Simulation summary

monoclinic Ag6Cu (C2/m)
functional: EAM (force field)
cell volume per atom: 16.4 Å3/atom

monoclinic Ca2Fe2N3 (C2/m), -2.4% uniaxial strain along [010]
functional: GGA-PBEsol
cell volume per atom: 11.9 Å3/atom

hexagonal Ag2PbSnO4 (P-6m2), at 6 GPa
functional: PET-OMAD-S (machine-learned potential)
cell volume per atom: 15.6 Å3/atom

trigonal Au7Zn2 (P-31m)
functional: HSE
cell volume per atom: 17.0 Å3/atom

cubic NbCu2 (Fd-3m)
functional: HSE
cell volume per atom: 13.9 Å3/atom

tetragonal ordered Si0.125Ge0.875 (P-4m2), -3% uniaxial strain along [001]
functional: MACE-MPA-0 (machine-learned potential)
cell volume per atom: 22.7 Å3/atom

Ga4Al2As3P3 (P3m1)
functional: GGA-PBEsol
cell volume per atom: 21.5 Å3/atom

tetragonal Zr4NiCu (I422)
functional: OFR2
cell volume per atom: 18.2 Å3/atom

tetragonal Ca4PSe2Cl (I4/mmm)
functional: GGA-PBEsol
cell volume per atom: 24.8 Å3/atom

tetragonal Nb5Ag2 (I4/mmm), -2.4% biaxial strain in the (110) plane
functional: GGA-PBEsol
cell volume per atom: 16.9 Å3/atom

orthorhombic Cs2PbSi (Cmcm)
functional: optB88-vdW
remark: doubtful: it relaxed to a cell whose proportions differ from the given one's by over 8%
cell volume per atom: 46.7 Å3/atom

orthorhombic Ta2OsIr2NiZn2 (C222), at 5 GPa
functional: r²SCAN
cell volume per atom: 14.2 Å3/atom

monoclinic PNO2F6 (C2/m), at 2 GPa
functional: rev-vdW-DF2
cell volume per atom: 10.9 Å3/atom

A15 Cr3Ir, +3% biaxial strain in the (001) plane
functional: r²SCAN
cell volume per atom: 12.6 Å3/atom
measured: unstrained Cr3Ir (Pm-3n): volume = 12.71 Å³/atom (diffraction)

CsCdH3 (Pm-3m)
functional: LAK
cell volume per atom: 16.8 Å3/atom

monoclinic W2SnS5Te (Cm)
functional: r2SCAN+D3(BJ)
cell volume per atom: 21.6 Å3/atom

orthorhombic Sc3Co4Si4 (Immm)
functional: GGA-PBEsol
cell volume per atom: 13.7 Å3/atom

tetragonal LuNb2Al4 (I4/mmm)
functional: r²SCAN
cell volume per atom: 18.1 Å3/atom

orthorhombic Mg3Cu2O5 (Immm)
functional: SevenNet-l3i5 (machine-learned potential)
cell volume per atom: 10.2 Å3/atom

D023 Pd3In, +0.5% uniaxial strain along [001]
functional: r²SCAN
cell volume per atom: 16.1 Å3/atom

trigonal TiNb3CN3 (P3m1)
functional: PET-MAD-S 1.6 (machine-learned potential)
cell volume per atom: 10.8 Å3/atom

cubic Rh7Au (Fm-3m)
functional: r2SCAN+D3(BJ)-ATM+SOC
cell volume per atom: 14.1 Å3/atom

tetragonal Rb2CdPbTe4 (P4_2/mcm)
functional: GGA-PBEsol
cell volume per atom: 34.5 Å3/atom

monoclinic Co2Hf3Ge4 (C2/m)
functional: PET-OMat-S (machine-learned potential)
cell volume per atom: 16.3 Å3/atom